Calculated properties

Within PBEsol, orthorhombic perovskite barium metaplumbate (under uniaxial strain of +1% in the [100] direction) (remark: doubtful: the gap is so narrow that the bands may be inverted) is found to have an electron effective mass m* of 0.59 mₑ. Within PBEsol, PtNiSi2 in #31 (P = 6 GPa) is found to have an average volume per atom of 13.0 A^3/atom. Within HSE06@PBE, HgMgSnSe2S2 in #5 is found to have a calculated bandgap energy of 2.14 eV. ScAu2 in #139 was studied in PBEsol, where its average volume per atom equals 17.8 A^3/atom. perovskite calcium manganite in #62 (antiferromagnetic order between adjacent (110) planes) was studied in r²SCAN, where its calculated minimum direct band gap equals 1.339 eV. Experiment gives CaMnO3 (Pnma) an optical gap of 1.55 eV (at room temperature, from the onset of optical conductivity). Within PBE, Sc3BSn in #221 is found to have an arithmetic mean of the Voigt and Reuss shear moduli of 68.82 GPa, a Hill-averaged Young's modulus of 161.9 GPa, a stiffness matrix element C11 of 194.2 GPa, a stiffness matrix element C12 of 28.00 GPa, a stiffness matrix element C44 of 60.65 GPa and a Poisson's ratio (Hill) of 0.176. PtAgCu2 in #10 (+1% (001) biaxial strain) was studied in PBEsol, where its longest Pt bond length in the first coordination shell equals 2.792 Å and its (001) out-of-plane strain equals -0.824 %. Hf3Ta3BC5 in Cm (+0.8% biaxial strain in the (001) plane) was studied in PBEsol, where its average DOS within approximately ±0.4 eV of the Fermi level equals 0.270 states/eV per atom, its total energy per atom referenced to zero strain equals 2.780 meV/atom and its mean in-plane stress σ∥ (positive = tensile) equals 4.612 GPa. Within PBEsol+D3, rubidium fluorosulfite in #11 (+1% (001) biaxial strain) is found to have a calculated bandgap energy of 3.72 eV. Within PBEsol, InGaAs2 in Aem2 is found to have a ΔE relative to the Pmn21 configuration of -3.052 meV/atom. Within PBEsol+U, titanium dioxide in #154 is found to have a calculated bandgap energy of 3.84 eV. As measured, TiO2 (phase not stated) has a band gap of 3.2 eV (bulk). ordered Mg0.6Zn0.4O in #71 was studied in r²SCAN (remark: doubtful: it includes the strain energy of another functional's geometry), where its E_f equals -2.39 eV/atom.